Computed values

PBEsol gives Ta$_2$WFe (P4/mmm) (alternating spin-up and spin-down (100) planes) a D(E) averaged from about 0.4 eV below to about 0.4 eV above E$_F$ of 0.788 states/eV per atom, a maximum local spin moment of 0.583 Bohr magnetons and a ΔE relative to the FM-initialized calculation of 29.58 meV per Fe atom.
PBEsol predicts that ordered Ta$_4$CoAl$_{0.5}$Ga$_{0.5}$ (P422) has a D(E) averaged from about 0.4 eV below to about 0.4 eV above E$_F$ of 0.818 states/eV per atom.
r2SCAN+rVV10 gives MoMnAs (P4/nmm) a D(E) averaged from about 0.4 eV below to about 0.4 eV above E$_F$ of 0.468 states/eV per atom and an energy relative to the F$\bar{4}$3m ordering of 329.7 meV atom⁻¹.
r2SCAN predicts that Ag3TeSe4 (Pm-3m) (C2/m order with 50% unlike pairs) has a D(E) averaged from about 0.4 eV below to about 0.4 eV above E$_F$ of 0.441 states/eV per atom and an E$_{rel}$ (reference: C2/m ordering, 42% unlike pairs) of -10.68 meV atom⁻¹.
SG4 predicts that OsP (Pnma) has a D(E) averaged from about 0.4 eV below to about 0.4 eV above E$_F$ of 0.634 states/eV per atom.
r2SCAN gives CoAuCuBi$_3$ (P$\bar{3}$m1) (3 GPa) a D(E) averaged from about 0.4 eV below to about 0.4 eV above E$_F$ of 0.573 states/eV per atom.
optPBE-vdW predicts that CoIrPt$_4$Al$_8$ (C2/m) has a D(E) averaged from about 0.4 eV below to about 0.4 eV above E$_F$ of 0.203 states/eV per atom.
rev-vdW-DF2 gives HfTa2Pt2S10 (C2/m) (at 4.5 GPa) a D(E) averaged from about 0.4 eV below to about 0.4 eV above E$_F$ of 0.289 states/eV per atom.
r2SCAN+D3(BJ) gives MgAl$_2$Nb$_6$C$_3$ (Cm) (Cm-ordered, unlike-pair fraction 67%) a D(E) averaged from about 0.4 eV below to about 0.4 eV above E$_F$ of 0.354 states/eV per atom.
PBEsol gives ordered AlTe$_{0.5}$Se$_{0.5}$ (Ima2) a D(E) averaged from about 0.4 eV below to about 0.4 eV above E$_F$ of 0.093 states/eV per atom.
r2SCAN+rVV10 predicts that PbVO$_3$ (Pnma) (at the lattice parameters of CaVO$_3$) (remark: doubtful) has a D(E) averaged from about 0.4 eV below to about 0.4 eV above E$_F$ of 0.350 states/eV per atom.
PBEsol gives Ba$_6$Zn$_2$CdIn$_3$ (Immm) a D(E) averaged from about 0.4 eV below to about 0.4 eV above E$_F$ of 0.732 states/eV per atom.
LDA gives AlBNAs (P3m1) (at the lattice parameters of AlBNP) a D(E) averaged from about 0.4 eV below to about 0.4 eV above E$_F$ of 0.162 states/eV per atom.
HSE06 gives MnPdSb$_4$ (P2/m) (up-down-up-down spin configuration) a D(E) averaged from about 0.4 eV below to about 0.4 eV above E$_F$ of 0.349 states/eV per atom and a maximum local spin moment of 3.146 Bohr magnetons.
r2SCAN gives Ti$_5$Al$_3$ (I4/mcm) a D(E) averaged from about 0.4 eV below to about 0.4 eV above E$_F$ of 0.780 states/eV per atom, a near-E$_F$ spin polarization of -6.09 % and a maximum local spin moment of 0.610 Bohr magnetons.
PBEsol predicts that PtNi (R$\bar{3}$m) (ferromagnetic) has a D(E) averaged from about 0.4 eV below to about 0.4 eV above E$_F$ of 1.428 states/eV per atom, a near-E$_F$ spin polarization of -48.59 % and a maximum local spin moment of 0.747 Bohr magnetons. Measurements on Ni0.5Pt0.5 (alloy, Fm-3m) find an ordered moment of 0.28 μB (for Ni, magnetic diffuse neutron scattering).